Calculated properties

orthorhombic ordered Sn$_{0.5}$Ge$_{0.5}$O$_2$ (space group Pnc2), V$_{\mathrm{O}}^{0}$ (next to 2 Ge and 1 Sn), 24-atom cell, from the pure elements by GGA-PBE -> formation energy E$_f$ 3.44 eV
orthorhombic WIrO$_5$ (space group Amm2), Mo$_{\mathrm{W}}$, 1 in 4 by r²SCAN -> substitution energy 0.71 eV
hexagonal CuBi (space group P6$_3$/mmc), (11-20) slab, 11.1 Å film by GGA-PBE -> average nearest-neighbor distance 2.690 Å, separation of the film's two opposite outermost atomic planes 8.805 Å, shortest interatomic distance d$_{min}$ 2.595 Å
CdInAlO4 (space group R3m), Pb substituting for Al, 1 in 4 by r²SCAN (remark: doubtful) -> total spin moment m$_s$ of the cell 0.125 Bohr magnetons, max. atomic spin moment m$_s$ 0.024 Bohr magnetons
monoclinic ordered Cd$_{0.5}$Zn$_{0.5}$O (space group Cm), V$_{\mathrm{Cd}}^{0}$, under +3% of biaxial strain in the (10-10) plane (on the ordered crystal's own axes), 36-atom cell by r²SCAN -> computed max. energy gap near E$_F$ 0.285 eV, computed electronic gap between occupied and empty levels 0.000 eV
WSSe, ultrathin sheet by HSE06@PBE (remark: doubtful) -> conduction band minimum below the vacuum level 3.46 eV
WMoS2Te2 (space group Cm) by SCAN (remark: doubtful: it includes the strain energy of another functional's geometry) -> E$_{form}$ -0.51 eV/atom
CdZnSSe (space group R3m), (11-20) surface, 4.1 Å film by GGA-PBE -> surface energy 0.17 J m-2
MgS2 (space group R-3m), (11-20) surface, 15.9 Å film by r2SCAN+D4 -> conduction band minimum below the vacuum level 3.93 eV
CdZn3S2Se2 (space group P3m1), P substituting for Se (next to 1 Cd and 3 Zn), 12.5% P by GGA-PBE (remark: doubtful: the moment doesn't fit the electron count, so bands are partly filled on this k-mesh) -> total spin moment m$_s$ of the cell 0.556 Bohr magnetons, max. atomic spin moment m$_s$ 0.095 Bohr magnetons
trigonal ordered GaSe$_{0.5}$S$_{0.5}$ (space group P-3m1), ultrathin sheet, 1 layer by HSE06@PBE (remark: doubtful) -> conduction band minimum below the vacuum level 3.54 eV
rhombohedral Mn$_3$MgLi$_2$O$_8$ (space group R-3m), Mn$_{\mathrm{Li}}^{0}$, 28-atom cell, from the pure elements by GGA-PBE -> formation energy E$_f$ 1.46 eV
cubic Ag$_2$O, (111) slab, 5.4 Å film by r²SCAN -> conduction band minimum below the vacuum level 4.50 eV
zinc-blende ZnS by PBEsol+D3(BJ) -> average volume per atom 18.7 Å^3/atom [experiment: volume 19.09 Å³/atom (diffraction)]
Laves phase CsBi2 (space group Fd-3m), neutral Bi interstitial, 24-atom cell, Cs-rich by WC (remark: doubtful: it includes the strain energy of another functional's geometry) -> formation energy E$_f$ 2.81 eV
trigonal AlGaBAs$_3$ (space group P3m1), (11-20) slab, 7.7 Å film by r²SCAN -> surface energy 0.60 J m-2
monoclinic Ca$_4$PAsI$_2$ (space group C2/m), (010) slab, 6.5 Å film by HSE06@PBE -> ionization potential 3.89 eV
orthorhombic W$_2$Ta (space group Fmmm), (100) slab, 4.8 Å film by PET-OMAD-S (machine-learned potential) -> surface energy 3.75 J m-2
monoclinic SnGeSi (space group C2/m), (001) slab, 10.6 Å film, hydrogen-capped by HSE06 -> ionization potential 5.05 eV
BiNa, (110)-oriented film, about 12 Å thick ({100} on the underlying cubic axes), with Ag for the outermost Na by r²SCAN -> work function Φ 4.50 eV
orthorhombic ordered Al$_{0.5}$Ga$_{0.5}$Sb (space group Pmn2$_1$) by MACE-MPA-0 (machine-learned potential) -> E$_{form}$ -0.17 eV/atom
coesite (SiO$_2$) by HSE06@PBE -> computed max. energy gap near E$_F$ 7.429 eV, computed electronic gap between occupied and empty levels 7.429 eV [experiment: SiO2 (phase not stated): band gap 9.2 eV]
monoclinic ZrO$_2$ (space group P2$_1$/c), (001) slab, 7.8 Å film by PBE0@PBE -> ionization potential 8.76 eV
hexagonal MoNbSe$_4$ (space group P-6m2), W$_{\mathrm{Mo}}$, 1 in 4 by r2SCAN+D3(BJ) -> substitution energy 0.40 eV